DFT results

compound & space group & case & functional & remark & result & lab value \\
\hline
Hf2NiSi3 & Fmmm & - & DFT-PBEsol & - & volume 15 Å3/atom & - \\
AlLaSi$_2$ & No. 164 & - & hybrid DFT (HSE06) & - & volume 22 Å3/atom & volume 21.80 Å³/atom (diffraction) \\
Ca2CoNi3 & C2/m & - & DFT (r2SCAN) & - & volume 15 Å3/atom & - \\
C12H16CdN2S8 & C2/m & -1.6% biaxial strain in the (010) plane & r²SCAN+rVV10 & - & volume 13 Å3/atom & - \\
Y2CoPtGa4Al8 & I4/mmm & - & SevenNet-l3i5 (machine-learned potential) & - & Voigt–Reuss–Hill shear modulus 29.55 GPa; E$_{VRH}$ 79.96 GPa; elastic stiffness c11 130.8 GPa; elastic stiffness c12 72.05 GPa; elastic stiffness c13 70.62 GPa; elastic stiffness c33 127.5 GPa & - \\
CaPt6B2 & P6/mmm & at 1.5 GPa & r²SCAN+SOC & - & DOS near E$_F$ (about ±0.2 eV) 0.289 states/eV per atom & - \\
Ba$_3$GeAlSn$_2$ & No. 44 & -4.5% [100] uniaxial strain & HISS & - & volume 34 Å3/atom & - \\
MnSn3O8 & R-3m & - & PBEsol+DMFT & - & largest long-lived d-shell local moment in the paramagnetic state 3.080 μB; maximum short-time (τ = 0) d-shell moment 3.273 μB & - \\
CrMo$_2$Zr$_2$C$_5$ & No. 160 & -2% [0001] uniaxial strain & DFT (r2SCAN) & - & mean strain normal to the load axis 0.497 % & - \\
ordered Nb$_{0.5}$Ta$_{0.5}$SSe & No. 12 & - & r²SCAN+D3(BJ) & - & average distance from the Nb site to its 6 nearest neighbors 2.557 Å & - \\
ordered CdS$_{0.25}$Se$_{0.25}$Te$_{0.5}$ & No. 25 & - & mBJ & - & calculated bandgap 1.7 eV & - \\
CuLuSSe & No. 12 & - & PET-OMAD-S (machine-learned potential) & - & bulk modulus B$_0$ 59 GPa & - \\
SnPd$_4$Sb & No. 99 & in the unit cell of Ag$_4$SnSb & DFT-PBEsol & - & DOS near E$_F$ (about ±0.2 eV) 0.515 states/eV per atom; elastic stiffness c11 71.15 GPa; elastic stiffness c12 48.06 GPa; elastic stiffness c13 50.99 GPa; elastic stiffness c33 109.4 GPa; elastic stiffness c44 -39.55 GPa & - \\
C$_{10}$H$_6$Ga$_2$F$_4$N$_4$ & No. 12 & - & mBEEF & - & calculated smallest direct gap 4.131 eV & - \\
CrAgF$_5$ & No. 71 & NSP calculation & DFT-PBEsol & - & total energy with respect to the ferromagnetically initialized calculation 789.5 meV per Cr atom & - \\
L12 Pd$_3$Fe & - & under 5 GPa & hybrid DFT (HSE06) & - & volume 14 Å3/atom & - \\
Zn$_4$Mg$_2$Se$_4$TeS & No. 8 & - & hybrid DFT (HSE06) & - & calculated smallest direct gap 2.579 eV; harmonic mean of the directional hole effective masses 0.392 m0 & - \\
tetrafluorobenzene & No. 14 & under 6 GPa & r²SCAN+D3(BJ) & - & volume 9 Å3/atom & C6H2F4 (P21/c) at ambient pressure: volume 11.81 Å³/atom (173 K, diffraction) \\
ZrMn2Pd9 & P4/mmm & +1.2% uniaxial strain along [100] & DFT-PBEsol & - & calculated bandgap 0.0 eV & - \\
TaW2Cu & Fm-3m & - & DFT (r2SCAN) & - & heat of formation 0.5 eV atom⁻¹ & - \\
C$_4$H$_3$F$_2$N & No. 61 & under 1 GPa & r²SCAN+D3(BJ) & - & harmonic mean of the directional hole effective masses 2.320 m0 & - \\
Bi$_2$S$_2$Te & No. 71 & - & rSCAN & doubtful & electron band mass 0.18 m0 & - \\
ordered CaCuCrTe$_{0.5}$S$_{2.5}$ & No. 6 & - & hybrid DFT (HSE06) & - & volume 19 Å3/atom & - \\
AlNiIrCo & No. 47 & - & DFT-PBEsol & - & isotropic Poisson ratio (VRH) 0.320; longitudinal wave velocity of the polycrystalline aggregate 5.354 km/s; transverse acoustic velocity v$_T$ in polycrystalline form 2.757 km/s; θ$_D$ from the mean sound velocity 401.7 K & - \\